We ran DFT (PBE) on Hf3CN2 (space group P-3m1) (-1.6% biaxial strain in the (0001) plane) and found that its unit cell dimension a is 3.196 angstrom, its length of lattice vector c is 8.022 angstrom, its density ρ is 13.47 g/cm³, its ⟨d$_{NN}$⟩ is 2.261 angstrom, its min. N–1NN distance is 2.256 angstrom and its maximum first-shell N–neighbour separation r$_{max}$ is 2.315 angstrom. Experiment gives ZnAl2O4 (Fd-3m) a bulk modulus of 201.7 GPa. We ran CHGNet 0.3.0 (machine-learned potential) on zinc aluminate spinel and found that its compression modulus is 183 GPa. We ran PET-MAD-S 1.6 (machine-learned potential) on a two-dimensional crystal of TaMoSe$_4$ (remark: without LO-TO splitting) and found that its highest Γ-point phonon frequency is 317 cm⁻¹. We ran r2SCAN+rVV10 on InGaZnO4 (space group R3m) (+1.6% biaxial strain in the (0001) plane) and found that its average volume per atom is 11.7 A^3/atom. When Na6PBi (space group R-3m) is calculated with HSE06 hybrid DFT, the calculated smallest direct gap is 0.507 eV. When La$_2$ScAlO$_6$ (space group P4/mmm) is calculated with DFT-LDA, the electron effective mass m* is 0.56 mₑ. We ran DFT-LDA on Ba$_2$InGaO$_4$F$_2$ (space group I4/mmm) and found that its heat of formation is -2.77 eV atom⁻¹. We ran r2SCAN+rVV10 on ReSTe (space group R3m) and found that its electronic density of states near the Fermi level (within about 0.2 eV) is 0.716 states/eV per atom and its ⟨v$_F$⟩ is 3.359 10⁵ m/s. Experiment gives unstrained CsSnCl3 (cubic perovskite, Pm-3m) a band gap of 2.83 eV (powder, 300 K, UV-visible diffuse reflectance). We ran HSE06 hybrid DFT on CsSnCl3 (space group Pm-3m) (on the lattice of CsSnBr3) and found that its calculated smallest direct gap is 2.084 eV. When ScAlP$_2$ (space group P3m1) (under 1 GPa pressure) is calculated with HSE06 hybrid DFT, the calculated band gap E$_g$ is 2.51 eV. In the lab, ZrO2 (phase not stated) shows a band gap of 5.8 eV (indirect). When anatase-type ZrO2 (space group I41/amd) is calculated with GW (G0W0@PBEsol), the calculated band gap E$_g$ is 5.74 eV. When CuAu2Sb2 (space group I4/mmm) (on the lattice of LiAu2Sb2) is calculated with r2SCAN+SOC, the electronic density of states near the Fermi level (within about 0.2 eV) is 0.443 states/eV per atom. Experiment gives SiO2 (P41212) a volume of 14.35 Å³/atom (diffraction). We ran DFT-LDA on α-cristobalite silicon dioxide and found that its average volume per atom is 14.0 A^3/atom. When NaKCoF$_4$ (space group I4mm) is calculated with DFT (PBEsol), the heat of formation is -2.23 eV atom⁻¹. We ran SevenNet-0 (machine-learned potential) on TiRhAl$_2$ (space group I4/mmm) (remark: doubtful) and found that its arithmetic mean of the Voigt and Reuss shear moduli is 17.07 GPa, its Hill-averaged Young's modulus is 49.40 GPa, its elastic stiffness constant C$_{11}$ is 201.6 GPa, its elastic stiffness constant C$_{12}$ is 108.3 GPa, its elastic stiffness constant C$_{13}$ is 152.6 GPa and its elastic stiffness constant C$_{33}$ is 157.0 GPa. We ran DFT (PBE) on LiMn2S4 (space group Fd-3m) (-2.25% uniaxial strain along [110]) and found that its average volume per atom is 16.9 A^3/atom. When B27 titanium monosilicide (under biaxial strain of +1.5% in the (001) plane) is calculated with PET-MAD-S 1.6 (machine-learned potential), the E$_{strained}$ − E$_{unstrained}$ is 6.089 meV per atom and the avg. in-plane stress (+ = tension) is 4.288 GPa. When Hg2AsI (space group P3m1) is calculated with PET-MAD-S 1.6 (machine-learned potential), the average volume per atom is 34.3 A^3/atom. When Y$_2$TlGaO$_6$ (space group R3) is calculated with WC, the calculated band gap E$_g$ is 1.55 eV. When a two-dimensional crystal of hafnium disulphide is calculated with r2SCAN meta-GGA, the calculated smallest direct gap is 2.443 eV. In the lab, HfTiO4 (orthorhombic alpha-PbO2 type, disordered, Pbcn) shows a formation enthalpy of -2034 kJ/mol (powder, 298 K, oxide-melt solution calorimetry with tabulated oxide enthalpies). We ran DFT-LDA on ordered Hf$_{0.5}$Ti$_{0.5}$O$_2$ (space group Pc) (remark: doubtful: it includes the strain energy of another functional's geometry) and found that its heat of formation is -3.71 eV atom⁻¹. When ordered Ga$_{1.5}$Al$_{0.5}$O$_3$ (space group Cm) ([100]–[010] shear strain: +0.75%) is calculated with PET-OMAD-S (machine-learned potential), the E$_{strained}$ − E$_{unstrained}$ is 0.182 meV per atom and the shear stress is 0.758 GPa. When CoPtCu (space group I4mm) is calculated with MACE-MPA-0 (machine-learned potential), the heat of formation is 0.00 eV atom⁻¹. Measurements on CdTe (P63mc) find a density of 5.9 g/cm³ (wurtzite, 300 K) and a = 4.57, c = 7.47 Å (wurtzite, 298 K). We ran DFT (PBE) on wurtzite cadmium(II) telluride and found that its density ρ is 5.492 g/cm³, its ⟨d$_{NN}$⟩ is 2.866 angstrom, its unit cell dimension a is 4.676 angstrom, its length of lattice vector c is 7.666 angstrom and its avg. NN distance at the Cd site (4 neighbors) is 2.867 angstrom. We ran SCAN on lutetium scandium oxide (space group Pnma) (lattice parameters set to GdScO$_3$ values) and found that its calculated band gap E$_g$ is 4.91 eV. When Sc$_2$LuAlO$_6$ (space group R3) (lattice parameters set to Ga$_2$LuAlO$_6$ values) is calculated with DFT (PBE) (remark: doubtful), the electron effective mass m* is 2.74 mₑ. When TiSnPt$_2$S$_8$ (space group C2/m) (under biaxial strain of +1.2% in the (001) plane) is calculated with DFT (PBE), the unit cell dimension a is 12.01 angstrom, the b is 7.297 angstrom, the length of lattice vector c is 7.236 angstrom, the density ρ is 5.118 g/cm³, the ⟨d$_{NN}$⟩ is 2.433 angstrom and the min. Pt–1NN distance is 2.404 angstrom. We ran PET-OMAD-S (machine-learned potential) on ScInGaAlN$_4$ (space group P1) (P1-ordered, unlike-pair fraction 67%) and found that its heat of formation is -0.93 eV atom⁻¹. We ran PET-OMAD-S (machine-learned potential) on In$_2$GaAl$_4$P$_7$ (space group Imm2) and found that its heat of formation is -0.43 eV atom⁻¹. When Mg$_2$TiGeO$_6$ (space group R3) (+1.6% [0001] uniaxial strain) is calculated with DFT (PBEsol), the unit cell dimension a is 5.001 angstrom, the length of lattice vector c is 13.98 angstrom, the density ρ is 4.359 g/cm³, the ⟨d$_{NN}$⟩ is 1.905 angstrom, the min. Ge–1NN distance is 1.855 angstrom and the maximum first-shell Ge–neighbour separation r$_{max}$ is 1.998 angstrom. In the lab, unstrained CaGa4O7 (C2/c) shows a volume of 13.36 Å³/atom (diffraction). We ran GFN1-xTB (tight binding) on CaGa$_4$O$_7$ (space group C2/c) (under biaxial strain of +1% in the (001) plane) and found that its average volume per atom is 13.4 A^3/atom. We ran DFT (PBEsol) on RhCuCd4 (space group I422) and found that its calculated band gap E$_g$ is 0.00 eV.